tetragonal CaCdF4 (space group P4/mmm); DFT-PBE; V/N: 14 Å3/atom
hexagonal silicon carbide (SiC) (space group P63/mmc); non-SCC DFTB (tight binding); V/N: 12 Å3/atom; vs observed: SiC (R3m): volume = 10.35 Å³/atom (diffraction)
rhombohedral GST124 (GeSb2Te4) (space group R3m); r2SCAN+rVV10; V/N: 31 Å3/atom
orthorhombic ScBi3O4Se2 (space group Amm2); MACE-MPA-0 (machine-learned potential); V/N: 18 Å3/atom
orthorhombic HfTa2Nb2C5 (space group Imm2); DFT-PBEsol; V/N: 11 Å3/atom
rhombohedral HfSiC2 (space group R3m); DFT-PBEsol; V/N: 13 Å3/atom
hexagonal hafnium nitride (HfN) (space group P63/mmc); PET-OMAD-S (machine-learned potential); V/N: 11 Å3/atom; vs observed: HfN (Fm-3m): volume = 11.53 Å³/atom (diffraction)
tetragonal cupric oxide (CuO) (space group P42/mmc); DFT-PBEsol; V/N: 11 Å3/atom; vs observed: CuO (C2/c): volume = 10.11 Å³/atom (diffraction)
Co2Si (space group Pnma); DFT-PBEsol; V/N: 10 Å3/atom; vs observed: volume = 10.89 Å³/atom (diffraction)
tetragonal ZrTaC2 (space group P4/mmm); PET-OMAD-S (machine-learned potential); V/N: 12 Å3/atom
cubic Cr3Fe (space group Fm-3m); DFT-PBE (remark: not the ground state); V/N: 11 Å3/atom
trigonal In5GaN6 (space group P31m); GFN1-xTB (tight binding); V/N: 17 Å3/atom
B20 cobalt monosilicide (space group P213); PET-OMat-S (machine-learned potential); V/N: 11 Å3/atom
trigonal ordered In0.5Ga0.5Sb (space group P3m1); PET-OMAD-S (machine-learned potential); V/N: 32 Å3/atom
monoclinic KH2N (space group P21/m); DFT-PBE; V/N: 14 Å3/atom; vs observed: volume = 13.86 Å³/atom (diffraction)
orthorhombic platinum monogermanide; DFT-PBEsol; V/N: 16 Å3/atom; vs observed: volume = 16.08 Å³/atom (diffraction)
macedonite (lead titanate); DFT-PBEsol; V/N: 13 Å3/atom; vs observed: volume = 12.68 Å³/atom (298 K, diffraction)
rhombohedral NaGdSSe (space group R3m); SevenNet-0 (machine-learned potential); V/N: 25 Å3/atom
monoclinic ordered Sn1.5Ge0.5SiN4 (space group Pm); PET-OMat-S (machine-learned potential); V/N: 14 Å3/atom
α-quartz SiO2 (space group P3221); DFT-PBEsol; V/N: 13 Å3/atom; vs observed: volume = 12.62 Å³/atom (diffraction)
Na3PS2Se2 (space group P21); vdW-DF2; V/N: 25 Å3/atom
orthorhombic PdPtPb8 (space group C222); EAM (force field); V/N: 29 Å3/atom
monoclinic CoNi4Si10 (space group C2/m); vdW-DF2; V/N: 14 Å3/atom
monoclinic SiGeAs2O (space group P21); PBE+D3; V/N: 21 Å3/atom